DFT results

Task: estimate the the study of adsorption in HSE06 (starting from r2SCAN's structures) result for the (0 1 0) surface of Bi2Br2CuLaO4 (Cccm).
Answer: HSE06 adsorption energy of CO -0.77 eV

Task: estimate the r2SCAN result for technetium antimonide (TcSb2) (Pnnm).
Answer: formation energy from the elements -0.06 eV/atom

Task: estimate the r2SCAN result for the Ta-Nb-W-Os compound Ta2NbW5Os (C2/m).
Answer: mean atomic volume 16.3 Å³/atom

Q: What does r2SCAN give for the Fe-Co-Rh compound FeCo2Rh9 (P-3m1)?
A: The net magnetization is 1.00 Bohr magnetons per atom.

Q: What does r2SCAN give for the (10-10) surface of calcium tin oxide (Ca3SnO) (P63/mmc)?
A: The E_surf is 0.96 J m⁻².

Q: What does r2SCAN give for barium lanthanum rhenium oxide (Ba2LaReO6) (P21)?
A: The B0 is 113 GPa.

Task: estimate the a search for hops corrected in HSE06 (with a learned potential, which alone relaxed some or all structures) result for cerium thorium oxide (CeTh3O8) (I-43m) (ion: Cu, by: interstitial, directions: 1).
Answer: HSE06 diffusion barrier for interstitial copper along the most favourable path 2.85 eV

Q: What does r2SCAN+U+rVV10 give for CdCu5H4O24Si8 (P-1) (remark: the magnetic order is undecided)?
A: The maximum local magnetic moment is 0.76 Bohr magnetons, the μ0M is 0.03 T and the min(E_non-FM) − EFM is -2 meV per magnetic atom.

Task: estimate the HSE06 result for LiNbO2 (lithium niobite) (P63/mmc).
Answer: calculated band gap Eg 2.41 eV

Q: What does r2SCAN give for the (1 1 1) surface of ordered TlMg6Zn6Te6.5Se6.5 (P1) (remark: may be polar)?
A: The E_surf is 0.47 J m⁻².

Task: estimate the HSE06 result for IMoTaTe3 (Pmna).
Answer: calculated band gap Eg 1.04 eV

Q: What does r2SCAN+rVV10 give for Ba5Mo3S11 (Aem2)?
A: The mean atomic volume is 25.9 Å³/atom.

Task: estimate the DD-r2SCANH with spin-orbit coupling result for Sr6Zr3O10S2 (P21/c).
Answer: calculated band gap Eg 4.78 eV

Q: What does r2SCAN+rVV10 give for GaAsO4 (gallium orthoarsenate) (P-421m)?
A: The net magnetization is 0.00 Bohr magnetons per atom.

Q: What does r2SCAN give for the (1 0 0) surface of Be2ClP (Pna21)?
A: The E_surf is 0.36 J m⁻².

Q: What does r2SCAN give for ordered Cd0.5Zn0.5O (P3m1)?
A: The formation energy from the elements is -1.35 eV/atom.

Task: estimate the HSEsol result for T2-MgAl2C2 (P-3m1).
Answer: mean atomic volume 11.2 Å³/atom
In experiments on it, the volume is 11.49 Å³/atom (298 K, diffraction).

Task: estimate the r2SCAN result for the (3 1 0) surface of NiP (nickel monophosphide) (Cmc21) (without spin polarization).
Answer: electron work function 5.27 eV

Task: estimate the HSE06 result for InAl2N3 (Cmc21).
Answer: calculated band gap Eg 3.51 eV

Q: What does r2SCAN give for double perovskite CaIrO6Sr2?
A: The oxygen evolution overpotential η is 0.48 V, the Gibbs free energy change for converting adsorbed OH to adsorbed O is 1.67 eV, the free energy of adsorption ΔG_ads of OH is -0.06 eV and the distance of the descriptor ΔG(*O) − ΔG(*OH) from 1.6 eV is 0.07 eV.

Task: estimate the the study of adsorption in HSE06+D4 (starting from r2SCAN's structures) result for the (21-30) surface of wurtzite Ge0.5Si0.5 (slab: large).
Answer: HSE06-D4 adsorption energy of CO -0.68 eV

Q: What does r2SCAN give for Hf3Cd2B4 (P-3m1)?
A: The ρ_calc is 10.80 g/cm3, the formation energy with respect to competing phases is 11 meV per atom, the E_coh is 5.83 eV/atom and the N(EF) is 0.22 per eV per atom.

Task: estimate the r2SCAN+rVV10 result for cobalt palladium tantalum selenide (Co2PdTa4Se12) (C2/m).
Answer: ρ_calc 7.75 g/cm3, E_coh 4.99 eV/atom and N(EF) 0.05 per eV per atom

Q: What does r2SCAN+rVV10 give for Cd30Se32Si (P-43m)?
A: The formation energy from the elements is -0.69 eV/atom.